Relaxed structures from a DFT study of Pd on Pb's site in PbS (Fm-3m)

They can include metastable forms and reference structures, such as a clean host or a free molecule. Learned potentials proposed many of the starting structures, and made any amorphous part.

A periodic cell (Pb26PdS27, charge -1, net moment 1 μB), relaxed in HSE06:
54
Lattice="8.9129 0 -8.9129 0 8.9129 -8.9129 8.9129 8.9129 0" pbc="T T T"
Pb 11.867 11.917 -17.772
Pb 5.99 8.917 -14.875
Pb 11.854 8.916 -14.86
S 11.809 11.912 -14.892
S 14.78 14.88 -14.886
Pb 8.931 5.97 -14.84
Pb 8.937 11.828 -14.837
Pb 14.896 11.873 -14.801
Pb 11.923 14.859 -14.81
S 8.875 8.918 -14.708
S 8.868 5.872 -11.952
S 11.863 14.824 -11.975
Pb 11.905 5.956 -11.851
S 5.948 8.922 -11.909
Pb 8.901 8.909 -11.91
S 11.919 8.915 -11.949
S 8.867 11.849 -11.917
Pb 11.926 11.867 -11.85
S 14.805 11.894 -11.917
Pb 5.99 5.935 -11.843
Pb 14.9 8.901 -11.785
Pb 5.981 11.872 -11.819
Pb 8.957 14.842 -11.833
Pb 11.867 17.8 -11.849
Pb 8.943 2.912 -11.738
Pd 9.802 16.974 -9.437
S 5.857 5.956 -8.962
S 11.777 6.029 -8.997
S 11.806 11.966 -8.974
S 8.713 14.897 -8.99
Pb 6.014 2.937 -8.858
S 8.847 3.151 -8.927
Pb 3.019 5.924 -8.877
Pb 8.92 5.933 -8.868
Pb 14.862 6.016 -8.866
Pb 5.943 8.948 -8.878
Pb 11.898 8.94 -8.886
S 14.696 8.947 -8.926
S 2.966 9.113 -8.944
S 5.858 11.933 -8.948
Pb 8.921 11.892 -8.838
S 8.796 9.039 -8.729
S 5.872 3 -5.968
S 2.887 5.964 -6.019
S 8.83 5.953 -5.982
S 11.837 8.938 -5.973
S 8.843 11.922 -5.952
Pb 2.983 2.97 -5.894
Pb 5.966 5.964 -5.891
S 5.878 8.942 -5.937
Pb 8.913 8.928 -5.916
S 2.918 2.974 -3.021
S 5.888 5.95 -3.017
S 8.935 8.829 -2.7

A periodic cell (Pb26PdS27, charge -1, net moment 1 μB), relaxed in DD-RSH-CAM:
54
Lattice="8.9129 0 -8.9129 0 8.9129 -8.9129 8.9129 8.9129 0" pbc="T T T"
Pb 5.996 8.919 -14.876
Pb 11.859 8.922 -14.855
S 11.812 11.911 -14.891
S 14.777 14.875 -14.88
Pb 8.933 5.967 -14.834
Pb 8.938 11.83 -14.843
Pb 11.912 14.865 -14.812
S 8.878 8.915 -14.734
S 11.859 14.831 -11.966
S 8.867 5.878 -11.947
Pb 2.967 8.904 -11.853
S 5.946 8.922 -11.914
Pb 8.905 8.905 -11.91
S 11.912 8.912 -11.948
S 8.865 11.849 -11.921
S 14.81 11.895 -11.916
Pb 5.994 5.939 -11.838
Pb 11.906 5.956 -11.844
Pb 14.901 8.901 -11.786
Pb 5.98 11.874 -11.821
Pb 11.924 11.869 -11.848
Pb 8.953 14.833 -11.837
Pb 8.953 2.914 -11.736
Pd 9.724 17.035 -9.396
S 5.849 5.945 -8.955
S 11.772 6.035 -8.99
S 11.813 11.977 -8.964
S 8.711 14.884 -8.984
Pb 6.019 2.939 -8.857
Pb 11.865 3.009 -8.866
S 8.851 3.139 -8.927
Pb 3.02 5.938 -8.881
Pb 8.924 5.936 -8.865
Pb 14.857 6.008 -8.866
Pb 5.949 8.944 -8.884
Pb 11.893 8.939 -8.891
S 14.704 8.942 -8.923
S 2.96 9.112 -8.941
S 5.863 11.923 -8.946
S 8.802 9.025 -8.751
Pb 8.923 11.883 -8.842
S 5.872 2.998 -5.969
S 8.831 5.946 -5.977
S 2.896 5.957 -6.016
S 11.84 8.935 -5.97
S 8.845 11.915 -5.953
Pb 2.989 2.972 -5.893
Pb 5.974 5.962 -5.89
S 5.878 8.938 -5.942
Pb 8.919 8.917 -5.92
Pb 5.982 11.873 -5.891
S 2.922 2.973 -3.023
S 5.892 5.947 -3.017
S 8.933 8.834 -2.726

A periodic cell (Pb26PdS27, charge -1, atomic moments summing to 0.8 μB), relaxed in r2SCAN+rVV10:
54
Lattice="8.9129 0 -8.9129 0 8.9129 -8.9129 8.9129 8.9129 0" pbc="T T T"
Pb 11.839 11.842 -17.817
Pb 6.048 8.893 -14.934
Pb 8.92 11.85 -14.886
Pb 8.902 6.005 -14.812
S 11.897 11.898 -14.842
S 14.857 14.847 -14.828
Pb 11.886 14.868 -14.842
S 8.909 8.945 -14.713
Pb 5.925 5.956 -11.856
Pb 11.864 5.961 -11.857
S 5.924 8.912 -11.862
Pb 8.893 8.945 -11.892
S 11.893 8.934 -11.865
Pb 14.84 8.901 -11.884
Pb 5.924 11.868 -11.867
Pb 11.887 11.883 -11.864
S 14.843 11.891 -11.861
S 11.854 14.874 -11.861
Pb 8.903 3.042 -11.812
S 8.892 6.059 -11.781
S 8.904 11.991 -11.831
Pb 6.043 2.899 -8.906
S 8.935 3.137 -8.871
S 5.932 5.892 -8.892
Pb 8.889 5.934 -8.878
S 11.901 5.949 -8.897
S 15.22 8.848 -8.922
S 3.104 8.915 -8.903
Pb 5.905 8.895 -8.922
Pb 11.913 8.92 -8.896
S 5.958 11.871 -8.89
Pb 8.927 11.893 -8.876
S 11.92 11.92 -8.899
Pb 5.954 14.842 -8.9
Pb 11.841 14.878 -8.906
S 9.115 9.027 -8.834
S 8.906 14.89 -8.717
Pb 2.924 8.91 -6.009
Pb 8.934 8.949 -5.957
S 5.955 2.977 -5.927
Pb 5.917 5.939 -5.934
S 2.991 5.952 -5.93
S 8.92 5.956 -5.882
S 5.916 8.918 -5.894
S 11.89 8.924 -5.904
Pb 5.955 11.872 -5.927
S 8.923 11.926 -5.892
Pb 11.886 11.874 -5.94
S 2.969 3.003 -2.951
S 5.902 5.906 -2.98
Pb 8.875 5.941 -3.002
S 8.908 9.154 -2.962
Pb 11.841 8.92 -2.944
Pd 8.458 7.996 -0.95

A periodic cell (Pb26PdS27), relaxed in HSE06:
54
Lattice="8.9129 0 -8.9129 0 8.9129 -8.9129 8.9129 8.9129 0" pbc="T T T"
S 8.929 8.912 -15.402
Pb 5.976 8.915 -14.878
S 11.881 11.876 -14.865
S 14.857 14.87 -14.885
Pb 5.965 5.941 -11.869
Pb 11.886 5.932 -11.868
S 8.899 5.957 -11.915
Pb 2.957 8.915 -11.859
S 5.931 8.91 -11.901
Pb 5.965 11.891 -11.869
S 8.904 11.869 -11.908
Pb 11.886 11.899 -11.872
S 14.849 11.869 -11.896
S 11.861 14.87 -11.888
Pb 8.924 2.974 -11.802
Pb 8.944 8.916 -11.828
S 11.814 8.911 -11.836
Pb 8.925 14.858 -11.805
Pb 6.031 2.976 -8.911
Pb 11.816 2.969 -8.91
S 8.911 3.182 -8.918
Pb 8.922 5.907 -8.91
S 5.914 5.957 -8.934
S 11.889 5.955 -8.924
S 2.438 8.913 -8.904
Pb 6.001 8.916 -8.889
S 8.92 8.913 -8.913
Pb 11.842 8.915 -8.932
S 15.394 8.909 -8.941
S 5.922 11.864 -8.929
Pb 8.925 11.919 -8.908
S 11.896 11.866 -8.919
S 8.904 14.642 -8.925
Pb 6.03 14.856 -8.909
Pb 11.814 14.859 -8.91
S 5.95 2.952 -5.966
Pb 8.924 2.969 -6.017
Pb 11.884 5.936 -5.951
S 2.962 5.954 -5.958
Pb 2.911 8.915 -6.011
S 6 8.911 -6.021
Pb 8.9 8.916 -5.981
S 11.879 8.914 -5.958
Pb 11.882 11.891 -5.952
Pb 8.924 14.86 -6.02
Pb 5.964 5.932 -5.947
S 8.909 5.953 -5.939
Pb 5.961 11.899 -5.948
S 8.914 11.866 -5.932
S 2.954 2.952 -2.971
S 5.931 5.95 -2.988
Pb 6.024 8.917 -2.898
S 8.89 8.911 -2.445
Pd 8.917 8.911 -0.008

A periodic cell (Pb26PdS27, charge -1, atomic moments summing to 0.8 μB), relaxed in HSE06:
54
Lattice="8.9129 0 -8.9129 0 8.9129 -8.9129 8.9129 8.9129 0" pbc="T T T"
S 8.882 8.724 -14.857
S 11.805 11.86 -14.933
S 14.802 14.851 -14.903
Pb 8.941 11.906 -14.803
Pb 11.937 14.862 -14.844
S 8.884 5.89 -11.961
S 8.868 11.864 -11.968
S 11.852 14.826 -11.95
Pb 6.004 5.957 -11.853
S 5.919 8.902 -11.877
Pb 8.943 8.876 -11.873
S 11.886 8.879 -11.945
Pb 11.931 11.864 -11.853
S 14.806 11.876 -11.936
Pb 2.956 8.904 -11.838
Pb 5.987 11.888 -11.833
Pb 8.968 14.884 -11.81
S 8.838 2.93 -9.093
S 11.869 5.911 -8.984
S 5.914 5.978 -8.963
S 9.084 8.791 -9.019
S 3.136 8.9 -8.951
S 11.85 11.871 -8.996
S 5.876 11.951 -8.961
S 8.908 14.663 -8.984
Pb 5.988 2.991 -8.87
Pb 8.978 5.942 -8.91
Pb 2.989 5.987 -8.896
Pb 5.925 8.921 -8.922
Pb 11.9 8.91 -8.912
S 15.122 9 -8.886
Pb 2.99 11.852 -8.9
Pb 8.962 11.89 -8.904
Pb 6.09 14.906 -8.874
Pd 8.389 0.848 -8.022
Pb 5.977 0.027 -5.953
S 5.847 2.997 -5.958
S 2.926 5.911 -6.016
S 8.861 5.858 -6.021
Pb 2.969 8.91 -5.978
S 11.861 8.882 -5.983
S 8.831 11.8 -6.043
Pb 8.954 14.817 -5.961
Pb 3.004 2.962 -5.918
Pb 5.978 5.97 -5.908
S 5.873 8.91 -5.909
Pb 8.939 8.893 -5.939
Pb 5.984 11.873 -5.931
S 8.908 8.87 -3.14
S 2.935 2.94 -3.047
S 5.915 5.935 -3.009
Pb 8.949 11.814 -2.967
Pb 3.023 5.954 -2.936
Pb 6.036 8.932 -2.936

A periodic cell (Pb26PdS27, charge -2), relaxed in HSE06:
54
Lattice="8.9129 0 -8.9129 0 8.9129 -8.9129 8.9129 8.9129 0" pbc="T T T"
Pb 8.913 11.809 -14.924
S 11.866 11.89 -14.901
S 14.845 14.856 -14.871
S 8.977 8.902 -14.837
Pb 5.99 5.949 -11.87
S 8.928 5.904 -11.93
Pb 2.961 8.899 -11.86
S 5.954 8.909 -11.858
Pb 8.915 8.896 -11.876
S 11.93 8.899 -11.944
Pb 5.981 11.871 -11.859
S 8.929 11.893 -11.904
Pb 11.9 11.851 -11.871
S 14.87 11.896 -11.899
S 11.9 14.831 -11.926
Pb 8.952 14.878 -11.85
S 8.938 2.925 -8.954
S 11.898 5.901 -8.954
S 9.009 8.811 -9.02
S 3.12 8.887 -8.957
S 14.817 8.891 -8.987
S 11.87 11.889 -8.959
S 8.937 14.687 -8.962
Pb 6.042 2.89 -8.881
S 5.953 5.938 -8.927
Pb 8.944 5.909 -8.927
Pb 2.968 5.969 -8.927
Pb 5.945 8.896 -8.939
Pb 11.874 8.902 -8.911
Pb 2.963 11.816 -8.919
S 5.925 11.917 -8.924
Pb 8.949 11.886 -8.927
Pb 6.041 14.88 -8.909
Pd 7.997 0.706 -8.025
Pb 6.044 0.023 -6.034
S 2.959 5.924 -5.983
S 8.902 5.932 -5.982
Pb 5.979 5.959 -5.956
Pb 11.896 5.951 -5.967
Pb 2.964 8.915 -6.008
S 11.849 8.904 -5.966
Pb 5.977 11.87 -5.951
S 8.894 11.914 -5.957
Pb 11.882 11.873 -5.951
Pb 8.934 14.882 -6.011
S 5.89 3.023 -5.92
S 5.903 8.926 -5.916
Pb 8.943 8.897 -5.943
S 8.948 8.89 -3.123
S 2.987 2.973 -3.018
S 5.958 5.93 -2.986
Pb 2.996 5.955 -2.968
Pb 6.016 8.918 -2.96
Pb 8.94 11.816 -2.941

A periodic cell (Pb26PdS27, charge +2), relaxed in HSE06 with forces of up to 0.11 eV/Å left:
54
Lattice="8.9129 0 -8.9129 0 8.9129 -8.9129 8.9129 8.9129 0" pbc="T T T"
S 8.586 8.915 -16.074
S 11.872 11.87 -14.852
Pb 11.835 14.777 -14.856
Pb 14.794 11.97 -14.809
S 14.819 14.882 -14.827
S 8.902 5.956 -11.858
S 11.889 8.914 -11.879
S 14.859 11.865 -11.862
S 11.883 14.857 -11.886
Pb 8.919 3.003 -11.817
Pb 11.839 5.912 -11.847
S 5.957 8.911 -11.816
S 8.907 11.874 -11.848
Pb 11.838 11.914 -11.85
Pb 8.918 14.826 -11.82
Pb 14.845 14.777 -11.847
Pb 8.953 8.913 -11.744
S 2.847 8.915 -8.954
S 8.986 8.914 -8.982
Pb 11.743 8.91 -8.958
Pb 11.809 3.003 -8.928
Pb 6.024 3.078 -8.895
S 8.872 3.188 -8.866
S 5.866 5.932 -8.888
Pb 8.919 5.912 -8.934
S 11.848 5.954 -8.904
Pb 5.887 8.913 -8.944
S 5.87 11.902 -8.88
Pb 8.922 11.913 -8.932
S 11.857 11.875 -8.9
S 8.865 14.638 -8.872
Pb 6.022 14.752 -8.893
Pb 11.808 14.82 -8.929
S 16.074 8.912 -8.59
Pb 8.88 3.076 -6.034
Pb 8.882 14.748 -6.033
S 5.915 2.946 -5.907
Pb 2.924 3.048 -5.943
Pb 5.884 5.855 -5.895
S 8.881 5.927 -5.871
S 2.949 5.964 -5.943
Pb 3.047 8.913 -5.906
Pb 8.933 8.91 -5.905
S 11.809 8.917 -5.948
S 8.889 11.893 -5.867
S 5.808 8.914 -5.819
Pb 14.566 8.913 -5.66
Pb 5.892 8.913 -3.06
S 2.975 2.97 -2.968
S 5.941 5.957 -2.959
Pb 5.933 3.048 -2.934
Pb 11.817 8.912 -2.915
S 8.963 8.914 -2.841
Pd 0.447 0.001 -0.445

A periodic cell (Pb26PdS27), relaxed in DD-RSH-CAM:
54
Lattice="8.9129 0 -8.9129 0 8.9129 -8.9129 8.9129 8.9129 0" pbc="T T T"
S 8.929 8.912 -15.397
Pb 5.975 8.915 -14.878
S 11.882 11.874 -14.864
S 14.856 14.871 -14.883
Pb 5.965 5.938 -11.869
Pb 11.886 5.933 -11.867
S 8.9 5.954 -11.916
Pb 2.961 8.915 -11.863
S 5.931 8.91 -11.902
Pb 5.966 11.893 -11.869
S 8.905 11.872 -11.909
Pb 11.884 11.898 -11.869
S 14.849 11.866 -11.896
S 11.862 14.871 -11.89
Pb 8.925 2.971 -11.804
Pb 8.94 8.915 -11.83
S 11.81 8.911 -11.832
Pb 8.925 14.861 -11.806
Pb 6.03 2.973 -8.91
Pb 11.819 2.966 -8.91
S 8.912 3.176 -8.917
Pb 8.921 5.907 -8.909
S 5.913 5.954 -8.933
S 11.89 5.953 -8.924
S 2.444 8.914 -8.905
Pb 5.998 8.916 -8.892
S 8.919 8.913 -8.913
Pb 11.844 8.915 -8.93
S 15.39 8.91 -8.941
S 5.921 11.867 -8.929
Pb 8.924 11.919 -8.908
S 11.898 11.869 -8.918
S 8.904 14.648 -8.924
Pb 6.029 14.859 -8.909
Pb 11.815 14.863 -8.91
S 5.948 2.951 -5.965
Pb 8.924 2.966 -6.015
Pb 11.883 5.935 -5.953
S 2.962 5.955 -5.957
Pb 2.911 8.914 -6.01
S 6.004 8.911 -6.024
Pb 8.901 8.916 -5.98
S 11.877 8.914 -5.96
Pb 11.882 11.892 -5.954
Pb 8.923 14.863 -6.018
Pb 5.965 5.932 -5.948
S 8.909 5.95 -5.937
Pb 5.963 11.898 -5.949
S 8.914 11.868 -5.93
S 2.955 2.951 -2.972
S 5.931 5.952 -2.988
Pb 6.023 8.917 -2.898
S 8.892 8.911 -2.451
Pd 8.917 8.912 -0.008

A periodic cell (Pb26PdS27, charge -1, atomic moments summing to 0.8 μB), relaxed in DD-RSH-CAM:
54
Lattice="8.9129 0 -8.9129 0 8.9129 -8.9129 8.9129 8.9129 0" pbc="T T T"
Pb 5.969 8.93 -14.856
S 11.804 11.861 -14.932
S 14.799 14.847 -14.904
S 8.878 8.722 -14.844
Pb 8.935 11.915 -14.794
Pb 11.936 14.86 -14.842
S 8.887 5.891 -11.953
S 8.87 11.875 -11.972
S 11.849 14.824 -11.951
Pb 6.003 5.955 -11.855
S 5.914 8.901 -11.877
Pb 8.94 8.882 -11.874
S 11.888 8.879 -11.943
Pb 11.931 11.864 -11.859
S 14.808 11.873 -11.936
Pb 2.953 8.904 -11.834
Pb 5.987 11.888 -11.835
Pb 8.966 14.889 -11.805
S 8.841 2.949 -9.098
S 11.872 5.91 -8.982
S 5.912 5.977 -8.968
S 9.074 8.798 -9.015
S 11.85 11.873 -8.999
S 5.878 11.951 -8.963
S 8.906 14.665 -8.978
Pb 5.982 3.001 -8.877
Pb 8.978 5.938 -8.91
Pb 2.987 5.984 -8.897
S 3.129 8.901 -8.948
Pb 5.93 8.925 -8.918
Pb 11.906 8.915 -8.912
S 15.1 9.003 -8.883
Pb 2.994 11.857 -8.901
Pb 8.96 11.888 -8.902
Pb 6.085 14.915 -8.876
Pd 8.43 0.809 -8.071
S 5.853 2.992 -5.965
S 2.929 5.906 -6.015
S 8.862 5.852 -6.015
Pb 2.968 8.907 -5.974
S 11.86 8.879 -5.982
S 8.84 11.799 -6.045
Pb 8.952 14.818 -5.954
Pb 3.008 2.956 -5.921
Pb 5.977 5.968 -5.91
S 5.872 8.908 -5.906
Pb 8.932 8.895 -5.947
Pb 5.989 11.87 -5.935
S 8.91 8.874 -3.139
S 2.939 2.944 -3.049
S 5.915 5.935 -3.008
Pb 8.952 11.818 -2.961
Pb 3.025 5.951 -2.938
Pb 6.038 8.93 -2.925

A periodic cell (Pb26PdS27, charge -2), relaxed in DD-RSH-CAM:
54
Lattice="8.9129 0 -8.9129 0 8.9129 -8.9129 8.9129 8.9129 0" pbc="T T T"
Pb 8.912 11.811 -14.922
S 11.868 11.892 -14.9
S 14.845 14.856 -14.87
S 8.979 8.9 -14.833
Pb 5.99 5.948 -11.871
S 8.929 5.902 -11.931
Pb 2.963 8.899 -11.862
S 5.953 8.909 -11.86
Pb 8.916 8.897 -11.881
S 11.93 8.9 -11.944
Pb 5.981 11.872 -11.86
S 8.93 11.897 -11.904
Pb 11.901 11.853 -11.874
S 14.871 11.898 -11.899
S 11.9 14.83 -11.926
Pb 8.953 14.88 -11.849
S 8.938 2.928 -8.953
S 11.902 5.899 -8.953
S 9.009 8.813 -9.021
S 3.116 8.888 -8.956
S 14.813 8.89 -8.989
S 11.87 11.891 -8.959
S 8.936 14.69 -8.959
Pb 6.037 2.894 -8.886
S 5.951 5.935 -8.927
Pb 8.946 5.904 -8.927
Pb 2.968 5.968 -8.928
Pb 5.949 8.898 -8.935
Pb 11.877 8.902 -8.912
Pb 2.96 11.816 -8.921
S 5.923 11.921 -8.924
Pb 8.947 11.882 -8.926
Pb 6.041 14.886 -8.909
Pd 8.006 0.691 -8.034
Pb 6.04 0.02 -6.029
S 2.96 5.922 -5.982
S 8.903 5.93 -5.979
Pb 5.979 5.957 -5.955
Pb 11.896 5.95 -5.968
Pb 2.96 8.914 -6.01
S 11.851 8.905 -5.965
Pb 5.977 11.871 -5.951
S 8.897 11.918 -5.953
Pb 11.882 11.873 -5.952
Pb 8.934 14.887 -6.012
S 5.89 3.021 -5.922
S 5.9 8.924 -5.913
Pb 8.939 8.899 -5.947
S 8.948 8.891 -3.119
S 2.988 2.974 -3.019
S 5.958 5.929 -2.984
Pb 2.997 5.954 -2.968
Pb 6.017 8.917 -2.957
Pb 8.941 11.816 -2.937

A periodic cell (Pb26PdS27, charge +2), relaxed in DD-RSH-CAM:
54
Lattice="8.9129 0 -8.9129 0 8.9129 -8.9129 8.9129 8.9129 0" pbc="T T T"
S 8.575 8.915 -16.065
Pb 11.832 14.786 -14.854
S 11.872 11.864 -14.849
Pb 14.799 11.983 -14.812
S 14.823 14.892 -14.832
Pb 11.842 5.905 -11.852
S 8.904 5.957 -11.863
S 11.895 8.914 -11.887
S 8.909 11.872 -11.85
Pb 11.84 11.921 -11.852
S 14.855 11.86 -11.861
S 11.884 14.866 -11.886
Pb 8.92 2.998 -11.826
S 5.945 8.911 -11.809
Pb 8.933 8.914 -11.764
Pb 8.918 14.831 -11.826
Pb 14.844 14.785 -11.844
Pd 0.435 8.913 -9.346
S 2.836 8.915 -8.969
S 8.977 8.913 -8.975
Pb 11.816 2.997 -8.928
Pb 6.022 3.075 -8.892
S 8.878 3.181 -8.873
S 5.874 5.938 -8.887
Pb 8.915 5.902 -8.931
S 11.85 5.955 -8.908
Pb 5.881 8.914 -8.943
Pb 11.762 8.911 -8.935
S 5.88 11.895 -8.879
Pb 8.919 11.924 -8.926
S 11.862 11.875 -8.903
S 8.872 14.645 -8.88
Pb 6.022 14.754 -8.891
Pb 11.813 14.825 -8.929
S 16.068 8.911 -8.578
Pb 8.878 3.073 -6.032
Pb 8.879 14.748 -6.034
S 5.918 2.936 -5.912
Pb 2.92 3.041 -5.941
Pb 5.886 5.843 -5.898
S 8.878 5.935 -5.882
S 2.947 5.97 -5.94
Pb 3.029 8.913 -5.923
Pb 8.931 8.912 -5.901
S 11.802 8.917 -5.936
S 8.887 11.885 -5.876
S 5.812 8.914 -5.821
Pb 14.572 8.912 -5.666
S 2.976 2.962 -2.968
S 5.937 5.962 -2.959
Pb 5.913 8.912 -3.041
Pb 5.933 3.04 -2.929
Pb 11.823 8.913 -2.918
S 8.979 8.915 -2.83

A periodic cell (Pb26PdS27, charge -1, atomic moments summing to 0.8 μB), relaxed in r2SCAN+rVV10:
54
Lattice="8.9129 0 -8.9129 0 8.9129 -8.9129 8.9129 8.9129 0" pbc="T T T"
S 9.061 8.934 -14.852
Pb 8.931 11.882 -14.853
S 11.889 11.901 -14.89
Pb 11.906 14.858 -14.871
S 14.876 14.913 -14.9
Pb 5.974 5.94 -11.897
S 8.921 5.917 -11.92
S 5.949 8.922 -11.933
Pb 8.912 8.881 -11.879
S 11.926 8.907 -11.933
Pb 11.895 11.85 -11.878
Pb 5.952 11.888 -11.876
S 8.932 11.893 -11.885
S 14.866 11.903 -11.916
S 11.893 14.843 -11.917
Pb 11.842 17.811 -11.851
Pb 8.936 14.883 -11.827
S 14.841 8.939 -9.07
S 5.952 5.951 -8.95
S 9.006 8.708 -9.008
S 3.089 8.907 -8.956
Pb 5.917 8.913 -8.952
S 8.853 2.57 -8.879
Pb 5.957 2.975 -8.921
Pb 8.949 5.916 -8.924
S 11.901 5.913 -8.942
Pb 2.945 5.984 -8.923
Pb 11.883 8.894 -8.92
Pb 2.938 11.803 -8.91
S 5.908 11.927 -8.934
Pb 8.922 11.91 -8.905
S 11.858 11.88 -8.949
S 8.92 14.695 -8.935
Pb 5.996 14.889 -8.928
Pd 8.038 0.419 -8.048
Pb 5.953 0.043 -5.956
S 2.993 5.937 -5.978
S 8.929 5.948 -5.977
Pb 0.028 5.962 -5.966
Pb 5.966 5.969 -5.961
Pb 2.995 8.911 -6.006
S 11.922 8.922 -5.975
S 5.976 8.965 -5.992
Pb 5.967 11.894 -5.963
Pb 2.976 2.976 -5.942
S 5.928 3.038 -5.946
Pb 8.943 8.903 -5.92
S 8.916 11.926 -5.931
S 8.939 8.907 -3.088
S 2.989 2.969 -3.011
Pb 2.983 5.944 -2.969
S 5.95 5.936 -3.015
Pb 5.995 8.914 -3.004
Pb 8.916 11.777 -2.908
